Crystal; Space group; System; Method; Remark; Result; lab value
Ge with 45% Si, doped with 10^17.8 cm⁻³ Al, grown at 600 °C with 10^−1 bar of hydrogen, annealed at 300 °C; -; -; HSE (25% exact exchange in Si, 33% in Ge) defect energies with mass action; in holes, at the solubility limit; log10 doping limit (cm⁻³) 19.51; -
Sc₂Ni₂B₈H; Amm2; ISPIN = 1; r²SCAN; -; "ρ_calc 4.58 g/cm3; cohesive energy of the solid 5.77 eV per atom; D(EF) 0.366 per eV per atom"; -
ZnTe with 10^17 arsenic dopant atoms per cubic centimetre, synthesized at 800 °C with the anion share set to 0.4; -; -; VASP (PBEsol with hybrid band edges); -; "log₁₀ of the hole density in cm⁻³ 16.99; log10 of the compensating charge density in cm⁻³ 13.22; common logarithm of the solubility per cubic centimeter 18.94; dopant supersaturation -0.818 eV"; -
Li₂AuSn; F4̄3m; (210) face; r²SCAN; -; E_surf 0.86 J m⁻²; -
fcc Ir; -; -; PBE surface energies in the Wulff construction; -; "share of {100} facets 11.1 %; relative surface area of the dominant facets 79.3 %"; -
Sr₂AlSbO₆; Fm3̄m; -; r2SCAN+rVV10; -; "STH binding energy 0.23 eV; depth of the hole polaron level 1.29 eV"; -
HfO2: monoclinic HfO2 with 1 C, 1 F and 3 H added, and 1 O removed, structure 5e6587; -; -; our DFT code (PBEsol); -; E_rel (start = 0) -2.25 eV; -
neutral VV center in 3C-SiC with three Sn cap atoms under (+2, +2, +2)% strain; -; -; ΔSCF r2SCAN; -; zero-phonon line (ZPL) 0.8458 eV; -
Pr₃Cu₄Ge₄; Immm; -; r²SCAN; -; "ρ_calc 7.63 g/cm3; energy relative to the most stable decomposition products 30 meV/atom; D(EF) 0.23 per eV per atom"; -
Lu₂OsIr; Fm3̄m; (110) face; r²SCAN; -; E_surf 2.07 J m⁻²; -
CsCl-type ZrOs; -; -; GGA-PBE; -; cell volume per atom 17.7 Å³ per atom; volume = 17.37 Å³/atom (diffraction)
B(SMe)3 at 450 °C; -; -; B3LYP-D3(BJ); -; ΔE of reaction on oxide -0.53 eV; -
PbThSe₃; Pnma; interstitial H atom; r2SCAN+rVV10, against HSE06's band edges; -; "donor ionization energy ΔED from the conduction band edge 1.07 eV; acceptor level of interstitial hydrogen above the valence-band maximum 0.88 eV; deepest defect level measured from the nearest band edge 0.88 eV"; -
Na3La2Th; P-3m1; -; r²SCAN; -; "ρ_calc 4.40 g/cm3; energy relative to the most stable decomposition products 33 meV/atom; cohesive energy of the solid 2.81 eV per atom; D(EF) 0.81 per eV per atom"; -
HfNBr; P4/nmm; -; r2SCAN+D4; -; cell volume per atom 24.4 Å³ per atom; HfNBr (Pmmn): volume = 21.12 Å³/atom (diffraction)
Er3Pt2; R-3; (2-1-16) surface; r²SCAN; -; E_surf 1.19 J m⁻²; -
LiGaO2; Fd-3m; -; HSE; -; calculated bandgap 5.80 eV; LiGaO2 (Pna21): band gap = 5.2 eV
NbC gate on 2.4-nm-thick HfO₂ and 0.7-nm-thick SiO₂ with 3 oxygen-plane and 4 contact-plane vacancies, a capping plane containing 1 Al and 2 Zr, and a second plane containing 2 N; -; -; our DFT code (PBE); -; "VT 0.568 V; log₁₀ of the gate current density Jg -8.28 A/cm²; channel charge per unit area 1.62 10¹²/cm²; effective WF 4.78 eV; ideal work of separation 7.88 J m⁻²"; -
alpha-quartz GeO₂; -; -; r²SCAN; -; net magnetic moment μ 0.00 μ_B/atom; -
Si(HPO3)2; P-3; -; DD-r2SCANH; -; Eg^dir − Eg (DD-r2SCANH) 0.18 eV; -
ThGa₂; P6/mmm; -; GGA-PBE; -; "ρ_calc 9.18 g/cm3; energy relative to the most stable decomposition products -57 meV/atom; cohesive energy of the solid 4.48 eV per atom; D(EF) 0.20 per eV per atom"; -
ordered Hg₀.₇₅Cd₀.₂₅; P6₃/m; -; r²SCAN; -; "ρ_calc 11.80 g/cm3; cohesive energy of the solid 0.59 eV per atom; D(EF) 0.299 per eV per atom"; -
Eu₂H₂S; P3̄m1; -; r²SCAN; -; contribution of {0001} to the surface area of the equilibrium crystal shape (ECS) 16 %; -
NdNiBN; P4/nmm; (001) face; RPBE; -; ΔE_C (RPBE) 3.35 eV; -
SrSeCl; C2/m; -; vdW-DF-cx; -; "ρ_calc 4.25 g/cm3; energy relative to the most stable decomposition products 118 meV/atom"; -
LuNiB₄; Cmmm; -; r²SCAN; -; enthalpy of formation -0.59 eV per atom; -
BaSrPdAl; P3m1; -; r²SCAN; -; enthalpy of formation -0.45 eV per atom; -
Ni Σ5(100) twist with two S; -; -; GGA-PBE; -; "grain boundary energy -0.545 J m⁻²; solute segregation energy -1.57 eV per solute; Rice–Wang embrittling potency 1.71 eV per solute; E_seg (weakest-bound solute) -1.57 eV"; -
GaP incorporating 20% InP and 10^17.6 magnesium atoms per cm³, grown at 720 °C with anion share 1 under a hydrogen pressure of 10^−1 bar and subsequently heat-treated at 550 °C; -; -; VASP (PBEsol); -; "log₁₀ of the hole density in cm⁻³ 17.54; acceptor energy level 0.0380 eV; dopant supersaturation 0.107 eV"; -
Pb₂SeCl₂; P3̄m1; -; r2SCAN+rVV10; -; net magnetic moment μ 0.00 μ_B/atom; -
KHf4Os3Au2; P4/mmm; -; r²SCAN; -; enthalpy of formation -0.58 eV per atom; -
threefold F in HfO2, 4 nm on 1 nm of SiO2 with a dipole of +0.2 V; -; -; HSE; -; binding energy 0.000 eV; -